compound & space group & case & method & remark & result & lab value \\
\hline
hexagonal LiO & P63/mmc & neutral Li interstitial, 32-atom cell & r2SCANh & doubtful & calculated widest band gap in the vicinity of the Fermi level 2.715 eV & undoped LiO (P63/mmc): optical gap 3.0 eV (powder, 295 K, UV/Vis diffuse reflectance) \\
Pb$_{2}$SSe (11$\bar{2}$0) surface & P3m1, trigonal & t$_{film}$ = 4.2 Å & optB88-vdW & doubtful: it includes the strain energy of another functional's geometry & γ$_{surf}$ 0.4 J/m^2 & - \\